Crystal  Symmetry  System  Method  Remark  Result  experiment
V5B3C  Cmcm  -  r2SCAN meta-GGA  -  formation energy -0.71 eV/atom  -
MoSi2-type Ti2Pd  I4/mmm  -  r2SCAN meta-GGA  -  volume 15.9 Å³/atom  volume = 16.00 Å³/atom (diffraction)
NiTaTe2  Pmna  -  r²SCAN+rVV10  -  density 9.07 g/cm³; energy above competing phases -4 meV/atom; cohesive energy 4.98 eV/atom; states at Fermi level 0.41 per eV per atom  -
Ca3Ga2Ge2  Immm  compare: mixture  BEEF-vdW against the same mixture  -  energy in BEEF-vdW above the mixture of its competing phases 1 meV per atom  -
rhombohedral iron(III) fluoride  R-3c  -  r²SCAN+U  -  bulk modulus 24 GPa; shear modulus 37 GPa; Young's modulus 73 GPa  bulk modulus = 14 GPa (time-of-flight neutron powder diffraction to 8.28 GPa)
Sr2InTaO6  R-3  -  r²SCANh  -  magnetic moment 0.00 μB/atom  -
LiMgCl3  R-3  -  r²SCAN0  -  volume 19.9 Å³/atom  -
bixbyite vanadium sesquioxide  -  -  r2SCAN meta-GGA  -  formation energy -2.63 eV/atom  V2O3 (R-3c): formation enthalpy = -290 kcal/mol (298 K)
V2ReRh9  R3m  -  r2SCAN meta-GGA  -  bulk modulus 293 GPa  -
KAlICl3  P21/c  -  r2SCAN meta-GGA  -  magnetic moment 0.00 μB/atom  -
LiMg2MnTe4  I-42m  -  GGA-PBE  -  magnetic moment 0.50 μB/atom  -
Fe3AuN  Pm-3m  -  r2SCAN meta-GGA  -  volume 11.7 Å³/atom  -
Ag3Ni2F7  P-1  -  r²SCAN+U  -  volume 14.1 Å³/atom  -
Na2UF6  P321  -  r²SCAN+U  -  largest atomic moment 1.67 μB; magnetisation 0.00 T  -
RbReBr5  C2/m  -  r²SCAN+rVV10  the magnetic order is undecided  largest atomic moment 1.96 μB; magnetisation 0.16 T; size of the spin polarisation at Fermi level 100 %; lead of parallel spins over the best other order 1 meV per magnetic atom  -
MgCN2 (magnesium cyanamide)  R-3m  -  HSE06 hybrid DFT  -  calculated least direct gap 5.92 eV  -
NaGeCl3  R-3  gap: G0W0, wavelength: 589, thickness: 500  r²SCAN+rVV10 with independent particles and G0W0's gap, at long wavelengths  -  long-wave refractive index by independent particles 1.76; long-wave birefringence by independent particles 0.037  -
TlScCr2O8  P-3m1  -  r2SCAN meta-GGA  -  volume 16.7 Å³/atom  -
SrHgO2  C2/c  -  r2SCAN meta-GGA  -  density 7.05 g/cm³; energy above competing phases 19 meV/atom; cohesive energy 3.82 eV/atom  -
Al2TiSnO6  P-3  -  r²SCAN+rVV10  -  volume 11.7 Å³/atom  -
Si2O3F2  I213  -  GGA-PBE  -  volume 22.9 Å³/atom  -
Hf3Pt15Sn2  P4/mmm  -  GGA-PBE  -  volume 16.6 Å³/atom  -
Na2Be5P4  P-4m2  -  GGA-PBE  -  magnetic moment 0.00 μB/atom  -
CoO (cobalt(II) oxide)  P63/mmc  -  r²SCAN+U  -  density 6.41 g/cm³; energy above competing phases 35 meV/atom  CoO (Fm-3m): density = 6.47 g/cm³ (293 K)
K2OsI6  I4/mmm  -  r²SCAN+rVV10  -  calculated least direct gap 0.54 eV  -
RbNi3O6  C2/m  -  r²SCAN+rVV10  the magnetic order is undecided  magnetic moment 0.00 μB/atom  -
K5CuSb2  R-3m  start: r²SCAN  GW (G0W0 from r²SCAN)  -  calculated band gap 1.85 eV  -
EuRe2Os2B4  P-4  -  r2SCAN meta-GGA  -  shear modulus 106 GPa; Young's modulus 280 GPa  -
BI3 (boron triiodide)  P63/m  -  HSE06 hybrid DFT  -  calculated least direct gap 3.98 eV  -
CaMnN2  R-3m  -  r2SCAN meta-GGA  -  magnetic moment 0.00 μB/atom  -
Li2SnF6 (lithium hexafluorostannate)  C2/m  -  GGA-PBE  -  calculated least direct gap 5.51 eV  -
PbBiO2F  Pm  -  r2SCAN meta-GGA  -  formation energy -1.64 eV/atom  -